| Formula | Space group | Case | Functional | Remark | Result | experimental value |
|---|---|---|---|---|---|---|
| Ga3Al2Sb5 | R3m | +4.5% biaxial strain in the (0001) plane | BLYP | - | computed VBM–CBM gap 0.00 eV | Al0.4Ga0.6Sb (alloy, F-43m): band gap 1.16 eV (300 K, cast ingot, p-type 8.6e17 to 2.8e18 cm-3, optical) |
| Fe2PtCo | Pmmm | - | PBE | - | heat of formation -0.09 eV per atom | - |
| cubic cadmium selenide | F-43m | +3% uniaxial strain along [001], other dimensions held | PBE | - | mean NN distance 2.713 angstrom; minimum first-shell distance around Cd 2.713 angstrom; largest Cd–ligand distance in the first coordination shell 2.713 angstrom | - |
| WMo3Ru4 | P-6m2 | - | MS2 | - | mean density of states in a window of roughly ±0.2 eV centred on EF 0.875 states/eV per atom | - |
| antimony trisulfide | - | nanosheet, +1.5% biaxial strain in its plane | PBE0@PBE | - | ionisation energy 6.07 eV | - |
| silver tantalate | R-3c | - | HSE06@PBE | - | computed Eg (direct) 3.868 eV | - |
| Ga8Ru4Gd | I4/mmm | +3% biaxial strain in the (001) plane, other dimensions held | PET-OMat-S (machine-learned potential) | - | energy difference ΔE with respect to the unstrained lattice 24.41 meV/atom; mean in-plane stress (negative in compression) 7.406 GPa | - |
| cubic cesium lead bromide | - | +1.6% uniaxial strain along [111] | PBE | - | cell volume per atom 43.5 Å3/atom | unstrained CsPbBr3 (Pm-3m): volume 40.45 Å³/atom (diffraction) |
| hexagonal nickel selenide | P6_3/mmc | -1% biaxial strain in the (11-20) plane | PBE | - | mean density of states in a window of roughly ±0.2 eV centred on EF 0.602 states/eV per atom | - |
| Hf2PbBaO6 | P4/mmm | -1% biaxial strain in the (001) plane | LDA | - | cell parameter a 4.043 angstrom; lattice parameter c 8.206 angstrom; ρ_calc 9.871 g/cm³; mean NN distance 2.195 angstrom; minimum first-shell distance around Hf 2.022 angstrom; largest Hf–ligand distance in the first coordination shell 2.071 angstrom | - |
| cadmium germanium nitride | R3m | on the lattice of CdSiN2 | PBEsol | doubtful | mean first-shell distance ⟨R⟩ for the Ge site 1.719 angstrom | - |
| La2Ti3AuSi4 | P-4m2 | - | LDA | - | ρ_calc 6.498 g/cm³; mean NN distance 2.640 angstrom; cell parameter a 4.108 angstrom; lattice parameter c 11.06 angstrom; ⟨dNN⟩ (Ti site, 4-fold coordination) 2.571 angstrom | - |
| NiTi2 | Fm-3m | - | PBE | - | mean density of states in a window of roughly ±0.2 eV centred on EF 1.825 states/eV per atom; Fermi velocity averaged over the Fermi surface 2.060 10⁵ m/s | - |
| PbBeSSe | P3m1 | - | PET-OMAD-S (machine-learned potential) | - | cell volume per atom 23.9 Å3/atom | - |
| anatase TiO2 | I41/amd | at 9 GPa | GFN1-xTB (tight binding) | - | cell volume per atom 9.5 Å3/atom | TiO2 (I41/amd) at ambient pressure: volume 11.17 Å³/atom (diffraction) |
| AlBSb2 | - | nanosheet | PBE+D3 | - | frequency of the lowest Γ-point optical mode (negative values denote imaginary frequencies) -114.6 cm^-1 | - |
| Ga4B3P7 | Cm | -1.5% uniaxial strain along [001] | PBE | doubtful | harmonic average of the effective mass of holes over crystal directions 0.268 m_0 | - |
| Ba2LaCu3O7 | Pmmm | +1.5% biaxial strain in the (001) plane | PBE | doubtful | mean density of states in a window of roughly ±0.4 eV centred on EF 0.408 states/eV per atom | - |
| ordered Sn0.1Si0.4Ge0.5 | I-4m2 | -3.6% biaxial strain in the (001) plane, other dimensions held | PBE | - | energy difference ΔE with respect to the unstrained lattice 32.61 meV/atom; mean in-plane stress (negative in compression) -6.755 GPa | - |
| HfSnO4 | Cmmm | +1% biaxial strain in the (001) plane | PBE | - | cell volume per atom 12.9 Å3/atom | - |
| L11 PtCu | R-3m | - | PBEsol | - | mean density of states in a window of roughly ±0.2 eV centred on EF 0.413 states/eV per atom; Fermi velocity averaged over the Fermi surface 7.553 10⁵ m/s; direction-averaged Drude plasma frequency 7.059 eV; in-plane Drude plasma frequency 7.906 eV; Drude plasma frequency for light polarized along c 4.946 eV; orientationally averaged ρλ figure of merit 8.116 10⁻¹⁶ Ω m² | - |
| PbInPt | Imma | - | PBE | - | mean density of states in a window of roughly ±0.2 eV centred on EF 0.264 states/eV per atom | - |
| ScH2F | P4/mmm | - | PW91 | - | elastic Debye temperature θD 525.5 K | - |
| LaY | P-6m2 | - | PET-OMAD-S (machine-learned potential) | - | cell volume per atom 32.8 Å3/atom | - |
| GeBiInTe4 | - | sheet | PBEsol | - | computed Eg (direct) 0.673 eV | - |
| TiAl2BaO6 | P4/mmm | - | rigid-ion Morse (force field) | - | cell volume per atom 10.7 Å3/atom | - |
| GaCe3 | Pm-3m | - | PBEsol | - | Fermi velocity averaged over the Fermi surface 1.325 10⁵ m/s; spin polarization near the Fermi level 15.31 % | - |
| TaHf3 | Pmm2 | - | MACE-MPA-0 (machine-learned potential) | - | cell volume per atom 21.3 Å3/atom | - |
| Nb3Zr2C2N3 | R3m | - | r2SCAN | - | heat of formation -1.30 eV per atom | - |
| WSiC2 | P3m1 | -1.2% biaxial strain in the (0001) plane | PBEsol | - | cell parameter a 3.051 angstrom; lattice parameter c 5.618 angstrom; ρ_calc 8.652 g/cm³; mean NN distance 1.919 angstrom; minimum first-shell distance around Si 1.859 angstrom; largest Si–ligand distance in the first coordination shell 1.935 angstrom | - |
| AlNa2BC2 | P-6m2 | - | MACE-MPA-0 (machine-learned potential) | - | heat of formation 0.36 eV per atom | - |
| ordered NaAgSe0.25S0.25Te0.5 | I4mm | +2.4% biaxial strain in the (001) plane | PBEsol | - | energy difference ΔE with respect to the unstrained lattice 3.824 meV/atom; mean in-plane stress (negative in compression) 1.161 GPa | - |